Computed values

Crystal	Space group	System	observed	Theory	Remark	Result
orthorhombic VRh	Cmmm	(100) facet, 14.4 Å film	-	vdW-DF	-	density of states within about 0.2 eV of the Fermi level 1.200 states/eV per atom
ScZrZn3	-	(010)-oriented film, about 13 Å thick (on the ordered crystal's own axes)	-	HSE06 hybrid DFT	-	work function 3.11 eV
orthorhombic Ta3Nb4N7	Amm2	C_{N} center (site 1 of 7), 14.3% C	-	HSE12	-	density of states within about 0.4 eV of the Fermi level 0.187 states/eV per atom
tetragonal Ta3Mo4Cr	P4/mmm	-	-	HSE06 hybrid DFT	-	calculated band gap 0.00 eV
cubic TaNbW2	F-43m	Zr_{Nb} center, 1 in 8	-	MACE-MPA-0 (machine-learned potential)	-	substitution energy 0.68 eV
tetragonal VPt4	I4/m	(110) facet, 13.0 Å film	-	WC	-	density of states within about 0.2 eV of the Fermi level 1.233 states/eV per atom
orthorhombic iron monoaluminide (FeAl)	Imma	-	FeAl (Pm-3m): formation enthalpy = -50 kJ/mol (thermochemical measurement)	rMS-RPBEl	doubtful: it includes the strain energy of another functional's geometry	formation energy -0.27 eV per atom
BaRhCu2	R3m	neutral Ba vacancy, 32-atom cell, from the pure elements	-	r2SCAN+SOC	doubtful: it includes the strain energy of another functional's geometry	formation energy 2.97 eV
tetragonal La2Rh3CuGa4	P-4m2	Pt_{Rh} center (4-fold site), 16.7% Pt	-	TASK	-	density of states within about 0.4 eV of the Fermi level 0.605 states/eV per atom
cubic Zn3PbSe4	Pm-3m	-	-	DFT (PBEsol)	doubtful: two programs disagree under PBEsol	extinction coefficient at 589 nm 2.938
tetragonal cadmium sulfide (CdS)	P42/mnm	-	CdS (hexagonal, P63mc): formation enthalpy = -149.4 kJ/mol (298 K)	DFT (PBEsol)	-	formation energy -0.61 eV per atom
Pb3Sn3Se2Te4	Cm	-	-	HSE06 hybrid DFT	doubtful: the k-points may have missed a band edge, or a crossing of bands	calculated widest gap near the Fermi level 0.480 eV; calculated gap between filled and empty levels 0.480 eV
V4AuAlC2	P-6m2	-	-	r2SCAN+SOC	-	density of states within about 0.4 eV of the Fermi level 0.555 states/eV per atom
trigonal Ba2SH2	P-3m1	-	-	r2SCAN-L	-	volume 25.5 Å³ per atom
tetragonal GdPdSb2	P4/nmm	-	-	DFT (PBEsol)	-	density of states within about 0.2 eV of the Fermi level 0.719 states/eV per atom; spin polarisation near the Fermi level -14.52 %; largest spin moment on one atom 6.963 μB
hexagonal RuIr	P-6m2	(11-20) facet, 5.4 Å film	-	r2SCAN meta-GGA	-	density of states within about 0.2 eV of the Fermi level 1.346 states/eV per atom